DFT results

Formula	Symmetry	System	Functional	Remark	Result	lab value
B20 nickel monosilicide	P213	-	DFT (PBE)	-	bulk modulus K 180 GPa	bulk modulus = 161 GPa (powder, diamond anvil cell XRD at room temperature)
Al3InN4	Pm-3m	-1% uniaxial strain along [110]	DFT-LDA	-	lowest optical-branch frequency at the BZ center (negative for an imaginary mode) 180.7 cm-1	-
monoclinic GaCuBr4	C2/m	uniaxial [010] strain of +1%	LDA (VWN)	-	calculated smallest valence-to-conduction band gap at the same k-point 0.407 eV	-
tetragonal Rh2YSi2	I4/mmm	6 GPa	r2SCAN meta-GGA	without LO-TO splitting	highest phonon wavenumber at q = 0 (without LO–TO splitting) 482 cm-1	-
KGaSiO4	P63	-	HSE06 hybrid DFT	-	calculated smallest valence-to-conduction band gap at the same k-point 5.940 eV	-
cubic In2IrLi	Fm-3m	-	DFT (PBE)	-	crystal density 10.25 g cm⁻³; average nearest-neighbor distance 2.826 Å; unit cell dimension a 6.526 Å; mean bond length between the Ir site and its 8 nearest neighbours 2.826 Å	a = 6.464 Å (diffraction)
Si2GeSn	P3m1	+1% biaxial strain in the (0001) plane	GFN1-xTB (tight binding)	without LO-TO splitting	highest phonon wavenumber at q = 0 (without LO–TO splitting) 371 cm-1	-
trigonal Sn6C5Ge	P31m	-	MACE-MPA-0 (machine-learned potential)	-	lowest optical-branch frequency at the BZ center (negative for an imaginary mode) 79.89 cm-1	-
rhombohedral TaLi2SbO6	R-3	-	r²SCANh	-	calculated smallest valence-to-conduction band gap at the same k-point 4.699 eV	-
tetragonal RuBaO2S	P4/mmm	-	MACE-MPA-0 (machine-learned potential)	-	ΔEf -1.3 eV per atom	-
TiTa2Nb2N5	I4/mmm	-	r2SCAN meta-GGA	-	average volume per atom 10 A^3/atom	-
orthorhombic InSbPAs	Pmm2	(010) in-plane biaxial strain of +1.5%	DFT (PBEsol)	-	longest center-to-vertex distance in the P coordination polyhedron 3.122 Å; ε⊥ (normal to the (010) plane) -0.732 %	-
SnSiO4	Cmmm	+1.6% uniaxial strain along [100], other dimensions held	DFT (PBEsol)	-	lowest optical-branch frequency at the BZ center (negative for an imaginary mode) 149.1 cm-1; average high-frequency dielectric constant 4.148	-
monoclinic ordered Zr1.5Ti0.5N	Pm	(010) in-plane biaxial strain of -2.4%	DFT (PBEsol)	-	average volume per atom 14 A^3/atom	-
GeInSbSe4	-	atomically thin sheet	rev-vdW-DF2	-	average nearest-neighbor distance 2.739 Å; vertical distance between the top and bottom atoms 10.21 Å; unit cell dimension a 3.982 Å; mean bond length between the In site and its 6 nearest neighbours 2.809 Å	-
monoclinic ordered InSb0.625As0.375	Pm	-	PET-OMat-S (machine-learned potential)	-	average volume per atom 34 A^3/atom	-